Calculations on a (110) surface slab of Mg-Ir-Zn compound MgIrZn (~9 Å thick, outermost Mg replaced by Al) with HISS+SOC yield a theoretical band gap of 0.00 eV.
Calculations on the gold tin antimonide Au2SnSb2 in R-3m with PET-OMat-S (machine-learned potential) yield a mean atomic volume of 24.6 Å³ per atom.
With rVV10, we obtain for Be substituting for Ga (site 1 of 2) in γ-GaSe in R3m (1 in 14) a theoretical widest DOS gap near the Fermi level EF of 0.229 eV and a theoretical energy gap between occupied and unoccupied states of 0.000 eV. Measurements on undoped GaSe (R3m) find a band gap of 2.0 eV.
With DFT-r2SCAN, we obtain for Sr8Te5Se in C2/m a formation energy from the elements of -1.74 eV/atom.
Calculations on Mo substituting for Zr in monoclinic ZrO2 in P21/c (1 in 8) with mBEEF yield a total magnetic moment per cell of 2 Bohr magnetons and a largest local magnetic moment (spin contribution) of 1.686 Bohr magnetons.
With DFT (LDA), we obtain for the (100) surface of Ga3Al2P5 in Imm2 (7.7 Å film) a CBM depth below vacuum of 4.27 eV.
With DFT-HSE06, we obtain for the francium tin iodide Fr2SnI4 in I4/mmm a mean atomic volume of 54.8 Å³ per atom.
With DFT-HSE06, we obtain for the (110) surface of V4Mo5 in C2/m (7.4 Å film) a WF of 4.02 eV.